DFT results

Ba2SnTiO6 (barium tin titanium oxide) [Amm2, #38], +1% equibiaxial strain in (001)
functional: rigid-ion Morse (force field)
remark: doubtful
average volume per atom: 13.6 Å³ per atom

ordered InSb0.75P0.25 [P-43m, #215]
functional: PBEsol
average volume per atom: 32.1 Å³ per atom

double perovskite Ba2MgOsO6, P = 3 GPa
functional: r2SCAN
magnetic moment per atom: 0.20 μB per atom

ordered In0.6Ga0.4As [R3m, #160], -0.8% equibiaxial strain in (11-20)
functional: r2SCAN
unit-cell edge length c: 51.12 Å
density ρ: 5.499 g/cm3
mean nearest-neighbour (NN) spacing: 2.516 Å
minimum first-shell distance around In: 2.591 Å
longest In–neighbour distance in the first coordination sphere: 2.631 Å
lattice strain Δd/d_0 of the (11-20) planes: 0.534 %

NbMo3As4 [Pm]
functional: PET-MAD-S 1.6 (machine-learned potential)
bulk modulus B_0: 146 GPa

Ti-W-Ir-Ni compound TiWIr3Ni3 [Pmm2, #25]
functional: PET-OMat-S (machine-learned potential)
remark: without LO-TO splitting
top zone-centre optical mode: 242 1/cm

MnP-type WP [Pnma], +1.5% biaxial strain in the (001) plane
functional: PBE
unit-cell parameter a: 5.842 Å
length of lattice vector b: 3.319 Å
unit-cell edge length c: 6.179 Å
density ρ: 11.91 g/cm3
mean nearest-neighbour (NN) spacing: 2.482 Å
minimum first-shell distance around P: 2.482 Å
experimental value: WP (Pnma): a = 5.732, b = 3.249, c = 6.225 Å (single crystal, 120 K, single-crystal XRD, on the paper's own axes); unstrained WP (MnP type, Pnma): density 12.06 g/cm³ (direct density measurement)

PbSiGe2 [Pmm2, #25]
functional: PET-OMAD-S (machine-learned potential)
average volume per atom: 26.0 Å³ per atom

SnSeTe, 2D sheet, lattice fixed to that of WSeTe
functional: LDA
remark: doubtful
electronic density of states near the Fermi level (within about 0.2 eV): 0.529 states/eV per atom

HfTi3O8 [Pm]
functional: HSEsol
calculated minimum direct energy gap: 4.771 eV

hexagonal Ag2O, +1.5% equibiaxial strain in (0001)
functional: LDA
lowest ω_opt(Γ) (< 0 if imaginary): 138.6 1/cm

RuO2 [P42/mnm], -0.5% uniaxial strain along [001]
functional: optB88-vdW
average volume per atom: 10.7 Å³ per atom
experimental value: unstrained RuO2 (P42/mnm): volume 10.45 Å³/atom (diffraction)

Ga2AlBP4 [Pm, #6]
functional: LDA
remark: doubtful: it includes the strain energy of another functional's geometry
E_f: -0.30 eV per atom

Ni-Ag-Cu-Al compound NiAgCu4Al2 [R3m, #160], +0.8% uniaxial deformation along [11-20]
functional: PET-OMat-S (machine-learned potential)
strain energy per atom: 0.142 meV/atom
σ (uniaxial, tension positive): 0.466 GPa

6H-SiC
functional: revPBE
second-order elastic constant C33: 530.8 GPa
second-order elastic constant C44: 161.3 GPa
VRH Poisson's ratio: 0.158
Vickers hardness (empirical model): 28.18 GPa
polycrystalline P-wave velocity: 12.14 km s⁻¹
S-wave velocity of the polycrystalline material: 7.738 km s⁻¹
experimental value: C33 564 GPa (6H, 70 to 300 K), C44 163 GPa (6H), Poisson's ratio 0.17 (6H), Vickers hardness 25 GPa (6H, approximate value, substrate in annealed joint), longitudinal speed of sound 13300 m/s (6H, 300 K, ultrasonic resonance); SiC (phase not stated): transverse speed of sound 7600 m/s, or 7.6 km/s (ceramic, 1.8% porosity)

ordered Zr0.5Ti0.5Si [Pm, #6]
functional: PBE
remark: doubtful: it includes the strain energy of another functional's geometry
E_f: -0.83 eV per atom

RuNbO4 (ruthenium niobium oxide) [Cmmm, #65], P = 10 GPa
functional: BLYP
electronic density of states near the Fermi level (within about 0.2 eV): 0.650 states/eV per atom

ordered MgZr0.5Ti0.5O3 [P4/mmm, #123]
functional: PBE0
calculated minimum direct energy gap: 3.243 eV

Mo2PtNi [Pmmm]
functional: PBEsol
E_f: -0.16 eV per atom

HfZr3CN3 [P3m1, #156]
functional: PBEsol
electronic density of states near the Fermi level (within about 0.2 eV): 0.265 states/eV per atom

ordered Ge0.2Si0.8 [C2/m, #12]
functional: r2SCAN+SOC
bulk modulus B_0: 92 GPa

Ge
functional: PBE0
calculated minimum direct energy gap: 0.659 eV

K2CaH2Cl2 [P4/mmm, #123]
functional: GW (G0W0 from PBE)
calculated minimum direct energy gap: 6.574 eV

MgSiO3 [C2/m, #12], +3% equibiaxial strain in (100)
functional: LDA
calculated electronic band gap: 4.25 eV
experimental value: unstrained MgSiO3 (enstatite, Pbca): band gap 8.8 eV (300 K, normal-incidence specular reflectance)

PX-phase PbTiO3, -0.75% equibiaxial strain in (110)
functional: PBE
unit-cell edge length c: 3.766 Å
density ρ: 6.645 g/cm3
mean nearest-neighbour (NN) spacing: 1.926 Å
minimum first-shell distance around Ti: 1.774 Å
longest Ti–neighbour distance in the first coordination sphere: 1.953 Å
lattice strain Δd/d_0 of the (110) planes: 0.592 %
experimental value: unstrained PbTiO3 (P4mm): density 7.78 g/cm³ (ceramic); unstrained PbTiO3 (I4/m): a = 12.385, c = 3.82 Å (293 K, diffraction)

ordered Ca0.5Sr0.5TiO3 [P4mm, #99]
functional: PBE
E_f: -3.14 eV per atom

TaSbO5 [I4mm, #107]
functional: PBE0@PBE
calculated minimum direct energy gap: 4.583 eV

ordered Sc0.5Al0.5N [P3m1, #156], +1.5% uniaxial deformation along [0001]
functional: r2SCAN
average volume per atom: 12.4 Å³ per atom

LiBaScTeO6 [F-43m, #216]
functional: HSE03
calculated minimum direct energy gap: 2.568 eV

ferruccite (NaBF4) [Cmcm], +1.2% shear strain between [010] and [001]
functional: PBEsol
remark: without LO-TO splitting
top zone-centre optical mode: 1086 1/cm

SnPbSe2 [P4/nmm]
functional: PBEsol
average volume per atom: 27.3 Å³ per atom

ordered InSe0.25S0.75 [P3m1, #156]
functional: PBE+D3(BJ)
density ρ: 4.856 g/cm3
mean nearest-neighbour (NN) spacing: 2.565 Å
unit-cell parameter a: 3.917 Å
unit-cell edge length c: 16.33 Å
mean In-site bond distance (CN = 4): 2.623 Å